Computed values

L12 LaPd3
functional: PBEsol
cell volume per atom: 17.9 Å³/atom
experiment: volume 18.98 Å³/atom (diffraction)

cubic perovskite CsCaCl3 [Pm-3m, No. 221]
functional: r²SCANh
enthalpy of formation: -2.64 eV per atom

Ca2Fe2O5 [Pnma]
functional: r²SCAN
single-crystal elastic constant C44: 68.0 GPa
single-crystal elastic constant C66: 64.3 GPa

ZnTe [F-43m]
functional: PET-OMAD, Reuss's bound at 300 K, on a structure that the potential relaxed and DFT didn't
incompressibility: 47 GPa
experiment: bulk modulus 51 GPa (cubic ZnS type, mean cation polyhedral modulus, equals crystal's by symmetry)